{"formula": "TiCuGeSb", "sg": "P4/nmm", "xc": "r2SCAN+rVV10", "mean atomic volume [Å^3/atom]": 17.0}
{"formula": "ZrMgK2S4", "sg": "P2/m, No. 10", "xc": "r2SCAN+rVV10", "mean atomic volume [Å^3/atom]": 22.8}
{"formula": "NiCsF4", "sg": "P4/mmm, No. 123", "xc": "r2SCAN+U", "mean atomic volume [Å^3/atom]": 15.5}
{"formula": "MgSr2O2Cl2", "sg": "I4/mmm, No. 139", "xc": "HSE", "mean atomic volume [Å^3/atom]": 18.1}
{"formula": "trilithium bismuthide", "sg": "Pm-3n, No. 223", "xc": "r²SCAN", "mean atomic volume [Å^3/atom]": 19.2}
{"formula": "VNbMgLiO4", "sg": "Pnma, No. 62", "xc": "r²SCAN", "mean atomic volume [Å^3/atom]": 9.5}
{"formula": "CsCl-type BeCo", "case": "no spin", "xc": "r²SCAN", "mean atomic volume [Å^3/atom]": 8.5, "experiment": "BeCo (Pm-3m): volume 8.85 Å³/atom (diffraction)"}
{"formula": "La3KGeS3", "sg": "R3m, No. 160", "xc": "r2SCAN+rVV10", "mean atomic volume [Å^3/atom]": 28.6}
{"formula": "Cs6OI2", "sg": "Fm-3m, No. 225", "xc": "r²SCAN", "mean atomic volume [Å^3/atom]": 56.8}
{"formula": "Ni2LaGe2", "sg": "I4/mmm, No. 139", "xc": "r²SCAN", "mean atomic volume [Å^3/atom]": 17.3}
{"formula": "CsGaSnTe4", "sg": "I222", "xc": "r2SCAN+rVV10", "mean atomic volume [Å^3/atom]": 41.5}
{"formula": "Mn5Cd3O12", "sg": "P1, No. 1", "xc": "GGA-PBE", "mean atomic volume [Å^3/atom]": 11.2}
{"formula": "rubidium metavanadate", "sg": "P4mm, No. 99", "xc": "r²SCAN", "mean atomic volume [Å^3/atom]": 14.6, "experiment": "RbVO3 (Pbcm): volume 17.18 Å³/atom (diffraction)"}
{"formula": "Li6Ti2B6F5", "sg": "R-3m", "xc": "GGA-PBE", "mean atomic volume [Å^3/atom]": 8.9}
{"formula": "In2CuAgSe4", "sg": "I-4, No. 82", "xc": "r2SCAN+rVV10", "mean atomic volume [Å^3/atom]": 25.9}
{"formula": "ordered Hf0.5Ti0.5Ni3", "sg": "P4/mmm, No. 123", "xc": "r²SCAN", "mean atomic volume [Å^3/atom]": 12.0}
{"formula": "AlNbTi2", "sg": "I4/mmm, No. 139", "xc": "r²SCAN", "mean atomic volume [Å^3/atom]": 16.8}
{"formula": "SnTaNi2", "sg": "Fm-3m, No. 225", "xc": "r²SCAN", "mean atomic volume [Å^3/atom]": 14.4}
{"formula": "Si3H3OBr7·H2O", "sg": "P1, No. 1", "xc": "r2SCAN+D4", "mean atomic volume [Å^3/atom]": 24.8}
{"formula": "ThCu2Ba2S5", "sg": "C2/m, No. 12", "xc": "r²SCAN", "mean atomic volume [Å^3/atom]": 24.0, "experiment": "volume 23.49 Å³/atom (100 K, diffraction)"}
{"formula": "kalicinite (potassium acid carbonate)", "xc": "PBE0", "mean atomic volume [Å^3/atom]": 13.2, "experiment": "volume 12.78 Å³/atom (diffraction)"}
{"formula": "Be2CaN2", "sg": "I4/mcm, No. 140", "xc": "HSEsol", "mean atomic volume [Å^3/atom]": 10.2, "experiment": "volume 10.64 Å³/atom (diffraction)"}
{"formula": "V2Cs2O5", "sg": "C2/m, No. 12", "xc": "r²SCAN", "mean atomic volume [Å^3/atom]": 17.4}
{"formula": "NbAu5Ga2", "sg": "Pbam", "xc": "r²SCAN", "mean atomic volume [Å^3/atom]": 18.2}
{"formula": "RbSiBO4", "sg": "P31c, No. 159", "xc": "GGA-PBE", "mean atomic volume [Å^3/atom]": 12.7}
{"formula": "lithium trichlorostannate", "sg": "R3c, No. 161", "xc": "rev-vdW-DF2", "mean atomic volume [Å^3/atom]": 24.3}
{"formula": "Li8Ag3O8", "sg": "Pmm2", "xc": "GGA-PBE", "mean atomic volume [Å^3/atom]": 11.3}
{"formula": "Co2Ge3O8", "sg": "R-3m, No. 166", "xc": "r2SCAN+U", "mean atomic volume [Å^3/atom]": 10.7}
{"formula": "TaK2CsS4", "sg": "Cmc2_1, No. 36", "xc": "r²SCAN", "mean atomic volume [Å^3/atom]": 32.3}
{"formula": "CdRuYH6", "sg": "F-43m, No. 216", "xc": "r²SCAN", "mean atomic volume [Å^3/atom]": 9.4}
{"formula": "IrLaSb", "sg": "Pnma, No. 62", "xc": "r²SCAN", "mean atomic volume [Å^3/atom]": 23.4}
{"formula": "TlCr3O8", "sg": "C2/m", "xc": "r2SCAN+rVV10", "mean atomic volume [Å^3/atom]": 14.6}